Computed values

According to r²SCAN, Pr2Tm3Ru2 in C2/c has a density of 9.02 g/cm³ and a states at Fermi level of 0.861 per eV per atom.
According to HSE, a neutral vacancy on the O sublattice in B1 Be2 Li1 O4 in I-42m (in the oxygen-rich limit) has a defect formation energy of 7.3 eV.
At the r2SCAN+rVV10 level, LiBiSe2 in P-3m1 shows a density of 6.45 g/cm³, an energy above competing phases of 27 meV/atom and a cohesive energy of 3.19 eV/atom.
At the r²SCAN level, the (114) surface of V2WRe4Al in I4/mmm shows a work function of 4.9 eV.
At the GGA-PBEsol level, C8 Hf9 O2 in R-3m shows a shear modulus of 132 GPa and a Young's modulus of 323 GPa.
At the r²SCAN level, Al1 Br6 Li1 Ni1 in C2 (remark: the magnetic order is undecided) shows a net moment of 0.2 μB per atom.
According to r2SCAN+rVV10, ordered Hg0.5Cd0.5P2 in Pc has an energy of formation of -0.1 eV per atom.
At the r²SCAN level, the (110) surface of Pb16HgZr15O48 in P1 (remark: perhaps lowered by a distortion) shows a surface energy of 0.8 J/m².
According to HSE, Ni1 O6 Sm2 Zn1 in P21/c (remark: 4f levels left out) has a theoretical band gap of 2.4 eV.
At the HSE level, Cs4 O25 W6 Zn5 in R3 shows a theoretical band gap of 5.2 eV.
At the r²SCAN level, Pd12 Sb3 Zn1 in P4/mmm shows a density of 11.20 g/cm³, an energy above competing phases of 32 meV/atom, a cohesive energy of 4.03 eV/atom and a states at Fermi level of 0.28 per eV per atom.
At the GGA-PBEsol level, Al2 Ir4 Si2 Sr1 in P4/mmm shows a net moment of 0.0 μB per atom.
At the r2SCAN+rVV10 level, Ge31TcTe8Se24 in R3m shows a density of 5.65 g/cm³ and a cohesive energy of 3.50 eV/atom.
At the r²SCAN level, Sr7Bi2Sn23O32 in P1 shows a net moment of 0.0 μB per atom.
At the r²SCAN level, BaSrPd3P3 in Immm shows an energy of formation of -1.0 eV per atom.
At the r2SCAN+rVV10 level, Hg4 Li8 Pb1 Sn3 Te16 in P-4m2 (anion: Te) shows an energy of hydrolysis to H2Te of 0.00 eV per H₂O.
According to r²SCAN, Heusler ScPd2Sn has a shear modulus of 37.6 GPa and a Young's modulus of 103 GPa.
According to HSE, ordered Mg0.75Zn0.25Te in P3m1 has a theoretical least direct gap of 1.77 eV and a theoretical band gap with spin-orbit coupling of 0.85 eV.
Measurements on Fe3GaTe2 (P63/mmc) find a saturation moment per atom of 0.8039 μB (hexagonal layered, 2 K, SQUID magnetometry). At the r²SCAN level, FGaT (Fe3GaTe2) in P63/mmc (remark: the magnetic order is undecided) shows a net moment of 1.2 μB per atom.
At the r²SCAN level, B4 La1 W1 in Pbam shows a density of 8.74 g/cm³ and a cohesive energy of 6.60 eV/atom.
According to r²SCAN, the (01-11) surface of AlTaO4 in P3121 (remark: perhaps lowered by a distortion) has a surface energy of 1.1 J/m².
According to r²SCAN, Cs4TiO4 in P42/nmc has a density of 4.91 g/cm³, an energy above competing phases of 47 meV/atom and a cohesive energy of 4.25 eV/atom.
At the r²SCAN level, Ag1 Au3 Pt2 in Amm2 shows an energy of formation of 0.0 eV per atom.
At the r2SCAN+rVV10 level, O8 Pb1 Sn3 in P2/m (remark: the crystal is unstable) shows an energy to give off O2 of 0.37 eV per molecule.
According to r²SCAN, Cs1 Cu2 Te4 V1 in Pma2 has an energy of formation of -0.5 eV per atom.
According to r²SCAN, Mo1 N8 Ti7 in P4/mmm has a largest atomic moment of 0.39 μB, a magnetisation of 0.00 T, a size of the spin polarisation at Fermi level of 0.00 % and a lead of parallel spins over the best other order of -7 meV per magnetic atom.
According to rev-vdW-DF2, Sc1 Te2 in C2/m has a net moment of 0.0 μB per atom.
In experiments on Ti2N (P42/mnm), the formation enthalpy is -397.4 kJ/mol (handbook value quoted as experimental). According to r²SCAN, dititanium nitride (Ti2N) in Fd-3m has an energy of formation of -1.4 eV per atom.
At the r²SCAN level, Li4Sr3Ge2N6 in Cm shows a density of 4.35 g/cm³, an energy above competing phases of 34 meV/atom and a cohesive energy of 3.91 eV/atom.
According to HSE, silver tetrachlorogallate (AgGaCl4) in P-42c has a volume of 33 Å³ per atom.
At the HSE level, B4 In3 La1 O12 in R-3 shows a theoretical band gap of 4.9 eV.
According to BEEF-vdW, Rh2PdGa4 in P4/mmm has an energy of formation of -0.5 eV per atom.